BiScCl₆ in C2; r2SCAN; r2SCAN-calculated gap in the absence of spin-orbit effects 3.98 eV
BaPdIn2 in Cmcm; r2SCAN; n(In 5p) per atom summed over filled states 2.3; barycentre of the filled part of the In 5p band referenced to the Fermi energy -2.41 eV
Mg3Rh3Ga2 in Immm; r2SCAN; ωp 3.80 eV; RMS Fermi velocity 6.28 ×10⁵ m/s; figure of merit ρ0λ 22.6 ×10⁻¹⁶ Ω m²; ħω_p,min 3.35 eV; plasma frequency along the direction where it is highest 4.54 eV; electrical resistivity times electron mean free path (ρ·λ) for transport along the best axis 17.5 ×10⁻¹⁶ Ω m²
CsNpTiS₄ in P1̄; HSE06; computed Eg (direct) 2.47 eV
NaSrBi in P6̄2m; r²SCAN shifted to the HSE06 gap+SOC; long-wavelength limit of the optical refractive index n∞ 3.32; high-frequency relative permittivity 11.0; index of refraction at 589 nm 3.48; long-wavelength birefringence 0.039; birefringence Δn at 589 nm 0.422; E_onset (direct absorption, α = 1/μm) 0.60 eV
CePdAs in P63/mmc; r2SCAN; ωp 0.66 eV; RMS Fermi velocity 1.79 ×10⁵ m/s; figure of merit ρ0λ 259 ×10⁻¹⁶ Ω m²; ħω_p,min 0.59 eV; plasma frequency along the direction where it is highest 0.70 eV; electrical resistivity times electron mean free path (ρ·λ) for transport along the best axis 250 ×10⁻¹⁶ Ω m²
PdPt₉Ga₂ in P4/mmm; r2SCAN; absorptive part ε2 of the interband dielectric function averaged from 800 to 2500 nm 60
Hf₂ZrNi₂ in P4/mbm; r2SCAN; formation energy per atom -0.34 eV atom⁻¹
C₁₃H₁₀Cl₅NO in P1̄; r²SCAN+rVV10 shifted to the HSE06 gap; E_onset (direct absorption, α = 1/μm) 4.47 eV; computed absorption onset energy minus bandgap 0.16 eV; E_onset (direct absorption, α = 10/μm) 4.62 eV; direct-transition absorption coefficient α(589 nm) 0.00 per μm; photovoltaic efficiency limit of a 0.5 μm film from direct optical transitions 0.0 %
CeS3 in P21/m; r²SCAN+rVV10 shifted to the HSE06 gap; computed absorption onset energy minus bandgap 0.05 eV; E_onset (direct absorption, α = 10/μm) 1.92 eV; direct-transition absorption coefficient α(589 nm) 17 per μm; photovoltaic efficiency limit of a 0.5 μm film from direct optical transitions 26.7 %
hexagonal YGaO₃ in P6₃cm; r2SCAN; electron effective mass m* 0.41 m0
MnGeO₂Br in P2₁/m; r²SCAN+U+rVV10; dNN(Ge–O) 1.82 Å; dNN(Mn–O) 2.12 Å; dNN(Mn–Br) 2.61 Å
TiCrGeC in P3̄m1; r2SCAN; perceptual lightness L* 76; CIE 1976 a* coordinate 0.00; colour coordinate b* -2; C* value in CIELAB color space 2
Cu2Al in Cmcm; r2SCAN; atomic volume 12.4 Å³ per atom
SrSF in Cmce; r2SCAN; elastic modulus c11 92.9 GPa; elastic modulus c12 39.4 GPa; elastic modulus c13 39.3 GPa; elastic modulus c22 98.8 GPa; elastic modulus c23 50.4 GPa; elastic modulus c33 99.4 GPa
HoWB₄ in Pbam; r2SCAN; G 208 GPa; Young's modulus 482 GPa; Poisson's coefficient ν 0.16; density ρ 10.3 g/cc; K 233 GPa; elastic anisotropy (universal index) 0.04
Y₆SnTe₂Se₃ in C2/m; r²SCAN+rVV10; main component Vzz of the EFG tensor at Sn -1.47 ×10²¹ V/m²; ηQ(Sn) 0.27; main component Vzz of the EFG tensor at Te 4.43 ×10²¹ V/m²; ηQ(Te) 0.04
Ba₂La₄CuPtO₁₀ in Cmmm; r²SCAN+U; mean Bader atomic volume of barium 23.6 Å³; mean Bader atomic volume of lanthanum 17.3 Å³; mean Bader atomic volume of copper 12.1 Å³; mean Bader atomic volume of platinum 18.8 Å³; mean Bader atomic volume of oxygen 13.2 Å³
Y₂Ir₅GeB₂ in P4/mbm; r2SCAN; perceptual lightness L* 75; CIE 1976 a* coordinate -1; colour coordinate b* 0.00; C* value in CIELAB color space 1
Y₅Fe₂Bi in I4/mcm; r2SCAN; logarithmic derivative of the magnetic moment with respect to volume 0.65; K 53.1 GPa
Cs3KMg2F9 in P-3m1; r2SCAN; n(Cs 5p) per atom summed over filled states 5.9; barycentre of the filled part of the Cs 5p band referenced to the Fermi energy -4.41 eV; n(K 3p) per atom summed over filled states 6.0; barycentre of the filled part of the K 3p band referenced to the Fermi energy -9.52 eV; n(F 2p) per atom summed over filled states 5.8; barycentre of the filled part of the F 2p band referenced to the Fermi energy -1.01 eV
AgAu2GaTe4 in I-42m; r²SCAN+rVV10; formation energy per atom -0.09 eV atom⁻¹
ZnScInTe3 in P21/m; r²SCAN+rVV10; mh* at 18° from [101̄] 0.29 m0; mh* at 3° from [101] 0.57 m0; m*h,b 0.61 m0
MgHg₂CdS₄ in I4̄2m; r²SCAN+rVV10; B0 62 GPa
La₂RhZn₃ in Pmm2; r2SCAN; mean Bader charge on lanthanum atoms 1.41 e; mean Bader charge on rhodium atoms -1.29 e; mean Bader charge on zinc atoms -0.51 e
Lu₃O₂F₅ in Pnma; r2SCAN; electron effective mass m* 0.52 m0
PbSn(PO₄)₂ in P2₁/c; r2SCAN; elastic modulus c11 112 GPa; elastic modulus c12 29.5 GPa; elastic modulus c13 39.5 GPa; elastic modulus c22 84.7 GPa; elastic modulus c23 61.5 GPa; elastic modulus c33 142 GPa
Cs₂OsF₆ (cesium hexafluoroosmate(IV)) in P3̄m1; r2SCAN; formation energy per atom -2.54 eV atom⁻¹
Ti3Al in Pmmn; r2SCAN; main component Vzz of the EFG tensor at Al 0.47 ×10²¹ V/m²; ηQ(Al) 0.60; modulus of the aluminum nuclear quadrupole coupling e²Qq/h 1.66 MHz; highest Al NQR frequency 0.468 MHz
delafossite EuCuO₂; r²SCAN+U; atomic volume 16.3 Å³ per atom [experiment: volume 16.23 Å³/atom (diffraction)]
Hf₂ZnSi in P2₁/m; r2SCAN; ωp 4.15 eV; RMS Fermi velocity 4.82 ×10⁵ m/s; figure of merit ρ0λ 14.3 ×10⁻¹⁶ Ω m²; ħω_p,min 2.69 eV; plasma frequency along the direction where it is highest 5.68 eV; electrical resistivity times electron mean free path (ρ·λ) for transport along the best axis 7.39 ×10⁻¹⁶ Ω m²
Ag₂Sc₂NpSe₆ in C2/m; r²SCAN+rVV10; electron effective mass along [010] 3.2 m0; effective mass of electrons at an angle of 3° to the normal of the (100) plane 6.1 m0; electron effective mass at 3° from the c axis 17 m0